Benchmark for KCo2As2 (I4/mmm)

Band gap
- calculated, MS2: 0.00 eV
- calculated, HSE06: 0.00 eV
- calculated, r²SCAN: 0.00 eV
- calculated, AM05: 0.00 eV
- calculated, LDA: 0.00 eV
- calculated, GGA-PBEsol: 0.00 eV
- calculated, r2SCAN+rVV10: 0.00 eV
- calculated, SG4: 0.00 eV
- measured: 0 eV (a metal, no gap)